First-principles data

* AuHg5 in P2_1/m: PBEsol E_form 0.01 eV/atom
* C20H8N2S4 in P2_1, at a pressure of 3 GPa: HSE06+D3(BJ) calculated band-gap energy 2.27 eV
* rhombohedral perovskite AlBiO3, biaxially strained by -0.5% in the (11-20) plane: PBEsol E(ε) − E(0) 0.606 meV atom⁻¹, mean in-plane stress σ∥ (positive = tensile) -1.405 GPa
* KNbO4Rb2 in I-42m: SevenNet-0+D3(BJ) (machine-learned potential) lowest zone-center optical phonon frequency (negative if imaginary) 50.34 1/cm
* Fe8Hf3Ti in R3m, biaxially strained by -0.75% in the (10-10) plane: PBEsol (remark: doubtful) net spin moment 0.97 Bohr magnetons per atom
* Hf4Se3Te in C2, biaxially strained by -0.8% in the (010) plane: SCAN+rVV10 calculated band-gap energy 0.00 eV
* MoO4Pb in I4_1/a, at a pressure of 16 GPa: PET-MAD-S 1.6 (machine-learned potential) C44 33.04 GPa, Poisson's ratio from the Hill-averaged bulk and shear moduli 0.429, speed of sound (longitudinal, polycrystalline) 4.542 km/s, isotropic aggregate VS 1.597 km/s, elastic-constant Debye temperature TD 231.4 K; vs observed: MoO4Pb (I41/a) at ambient pressure: Poisson's ratio 0.35, longitudinal speed of sound 3.83 km/s (298 K), transverse speed of sound 1.876 km/s (298 K, Hill average from single-crystal elastic constants, ultrasonic pulse); MoO4Pb (scheelite, I41/a) at ambient pressure: Debye temperature 190 K (from elastic constants); MoO4Pb (wulfenite, I41/a) at ambient pressure: C44 26.7 GPa (298 K)
* La3MgO in Pm-3m, at a pressure of 2 GPa: PBEsol cell volume per atom 24.9 Å³/atom
* TaPd8 in I4/mmm: SevenNet-0 (machine-learned potential) (remark: without LO-TO splitting) highest-frequency Γ mode without LO–TO splitting 193 1/cm
* Li3S4Sb in I4/mmm, at a pressure of 4.5 GPa: HSE06 calculated band-gap energy 0.00 eV
* As2BeCs4 in R-3m: SevenNet-0 (machine-learned potential) (remark: without LO-TO splitting) highest-frequency Γ mode without LO–TO splitting 640 1/cm
* Zn4GeTeSe4 in I4/m: HSE06 calculated band-gap energy 0.00 eV
* Pd2Si2TiZr in R3m, biaxially strained by +0.8% in the (11-20) plane: r²SCAN calculated band-gap energy 0.78 eV
* C3NTa6 in R3: r²SCAN lattice parameter a 5.407 Å, c-axis length 15.05 Å, density 14.85 g/cm³, average distance from each atom to its closest neighbor 2.150 Å
* Y2AgCd in P4/mmm, +1.2% biaxial strain in the (001) plane: mBEEF cell volume per atom 25.5 Å³/atom
* ErPdAs2 in P4/nmm: HSE06 (remark: not the ground state) calculated band-gap energy 0.00 eV
* AlCo2Cu2Ir in Imm2, at a pressure of 3 GPa: HSE06 electronic DOS in a window of about ±0.2 eV centered on the Fermi energy 0.268 states/eV per atom, degree of spin polarisation around EF -8.83 %, largest atomic spin magnetic moment 2.197 μ_B
* As2CdSn in Ama2: r2SCAN+D3(BJ) reflectivity at 589 nm 33.33 %, real refractive index (589 nm) 3.338, extinction coefficient at 589 nm 1.100, real refractive index (193 nm) 1.253, extinction coefficient at 193 nm 2.350; vs observed: As2CdSn (I-42d): refractive index 3.7 (experimental value quoted from a compilation)
* Co3FePt in P2_1/m, biaxially strained by -1.5% in the (001) plane: HSE06 calculated band-gap energy 0.00 eV
* BiO4P in I4_1/amd: HSE06 calculated band-gap energy 5.94 eV; vs observed: BiO4P (P21/c): band gap 3.92 eV (powder, diffuse reflectance)
* AgCMnSc2 in P4/mmm, +1.5% shear deformation between [001] and [110]: revTPSS electronic DOS in a window of about ±0.4 eV centered on the Fermi energy 0.613 states/eV per atom, largest atomic spin magnetic moment 2.734 μ_B, E(ε) − E(0) 0.702 meV atom⁻¹, τ 0.918 GPa
* Ge3Se3SnTe in Amm2, biaxially strained by +1% in the (100) plane: r2SCAN0 calculated band-gap energy 1.10 eV
* MgNiRh6 in C2/m: r²SCAN net spin moment 0.22 Bohr magnetons per atom
* Ni2Pd4Co3In3 in P3m1: rSCAN (remark: doubtful: it includes the strain energy of another functional's geometry) E_form -0.13 eV/atom
* BCFeTi in P4/nmm: MACE-MPA-0 (machine-learned potential) (remark: not the ground state) VRH shear modulus G 103.8 GPa, VRH-averaged elastic modulus E 267.7 GPa, C11 296.7 GPa, C12 209.0 GPa, C13 95.15 GPa, C33 523.5 GPa
* CoFeSi in P6_3/mmc: PET-OMat-S (machine-learned potential) bulk modulus B 177 GPa
* AlBPSb in Pm: PBEsol+D3(BJ) reflectivity at 589 nm 39.45 %, real refractive index (589 nm) 4.308, extinction coefficient at 589 nm 0.532, real refractive index (193 nm) 1.172, extinction coefficient at 193 nm 2.681
* AlHf2MgNi4 in P312: r²SCAN cell volume per atom 14.5 Å³/atom
* PdS6Zr2 in P-1: HSE06+D3 calculated direct gap Eg,dir 1.752 eV, harmonic average of the effective mass of holes over crystal directions 0.781 m_0
* Al2AuPd in P-3m1, lattice fixed to that of PdAuIn2: MACE-MPA-0 (machine-learned potential) bulk modulus B 26 GPa
* Co4TiZr3 in Pmmm: r²SCAN E_form -0.18 eV/atom
* NiO3Pt in R-3: r²SCAN cell volume per atom 10.5 Å³/atom